Computed values

Within r2SCAN meta-GGA, La3TiBi2O9 in Cmmm is found to have a mean atomic volume of 15.2 A^3/atom.
Within DFT-LDA, tetragonal thallium monoselenide is found to have an E_f of -0.23 eV/atom. When TlSe (I4/mcm) is measured, the formation enthalpy is -61.3 kJ/mol (298 K).
ordered GeS0.5Se1.5 in C2 ((100) plane strained biaxially by +1%) was studied in DFT (PBE), where its length of lattice vector a equals 11.04 Å, its unit-cell edge length b equals 6.129 Å, its unit-cell parameter c equals 6.005 Å, its mass per unit volume equals 3.971 g/cc, its average nearest-neighbor distance ⟨d_NN⟩ equals 2.331 Å and its shortest bond length from Ge to its first coordination sphere equals 2.263 Å.
Within PET-OMAD-S (machine-learned potential), SrCo2Ge2 in I4/mmm is found to have a mean atomic volume of 16.9 A^3/atom.
Pb2LaNaO6 in I-42m was studied in r2SCAN meta-GGA, where its directional harmonic mean hole mass ⟨1/m_h*⟩⁻¹ equals 0.742 m0.
Within DFT (PBE), ordered Mg0.5Zn0.5O in P3m1 ((0001) plane strained biaxially by +0.5%) is found to have an ε(0) of 8.0.
Within r2SCAN meta-GGA, B20 AlPt is found to have a melting temperature T_m of 1721 K. When it is measured, the melting point is 1827 K.
TiZr2SiO8 in Cmmm (uniaxial strain ε = -1% along [100]) was studied in DFT (PBE), where its longest Si–neighbour distance in the first coordination sphere equals 1.862 Å and its average transverse strain equals 0.216 %.
Within DFT (PBEsol), AlBiO3 in R3m is found to have a mean atomic volume of 11.1 A^3/atom.
Within GW (G0W0 from PBE), Mg3SeTe2 in P3m1 (+1% biaxial strain in (0001), no Poisson relaxation) is found to have a calculated E_gap of 3.05 eV.
Within non-SCC DFTB (tight binding), stishovite (silica) is found to have a total-energy difference E − E_I-42d of 163.1 meV per atom.
Within DFT-LDA, Hg2SeTe in C2/m is found to have an average DOS within approximately ±0.2 eV of the Fermi level of 0.430 states/eV per atom.
AlIn2NSb2 in Imm2 was studied in DFT (PBEsol), where its mass per unit volume equals 5.824 g/cc, its average nearest-neighbor distance ⟨d_NN⟩ equals 2.412 Å, its length of lattice vector a equals 3.262 Å, its unit-cell edge length b equals 4.513 Å, its unit-cell parameter c equals 19.92 Å and its mean bond length between the N site and its 4 nearest neighbours equals 2.107 Å.
Within r2SCAN meta-GGA, Bi7Sb in R3m is found to have a mean atomic volume of 36.1 A^3/atom.
Within DFT (PBEsol), ordered Sc0.5In0.5N in C2/m ((001) plane strained biaxially by -0.75%) is found to have a directional harmonic mean hole mass ⟨1/m_h*⟩⁻¹ of 0.554 m0, an energy relative to the unstrained structure of 1.582 meV per atom and a half-trace of the in-plane stress tensor (compression negative) of -2.885 GPa.
A sheet of FeI2 was studied in HSE03 (remark: doubtful: this k-mesh is coarse for a metal), where its E_vac − E_F equals 5.19 eV.
NiCo2Si6 in P-3m1 (external pressure of 6 GPa) was studied in GFN1-xTB (tight binding), where its mean atomic volume equals 13.5 A^3/atom.
CdBr2 in P63mc was studied in HSE06 hybrid DFT, where its calculated direct gap E_g,dir equals 4.025 eV. Experiment gives CdBr2 (R-3m) a band gap of 4.47 eV.
double perovskite AgCs2AsCl6 was studied in HSE06@PBE, where its calculated E_gap equals 2.31 eV.
aluminum nitride in Fm-3m ([001]–[110] shear strain: +2.4%) was studied in DFT (PBEsol) (remark: doubtful: differences from other cells or methods may come from unequal k-meshes, smearings or other settings), where its ε(0) equals 18.2. In experiments on unstrained AlN (wurtzite, P63mc), the static permittivity is 8.5 (300 K).
Within PBE+D3(BJ), MoTiS2Se2 in P3m1 is found to have a mean atomic volume of 19.0 A^3/atom.
Within MS2, a sheet of PbBr2 is found to have a conduction band minimum below the vacuum level of 4.10 eV.
Pt3RhAl4 in R3 was studied in DFT (PBEsol), where its mean atomic volume equals 14.2 A^3/atom.
PdCoRuSi6 in I4mm ((110) plane strained biaxially by +3.6%) was studied in PET-OMat-S (machine-learned potential), where its mean atomic volume equals 15.1 A^3/atom.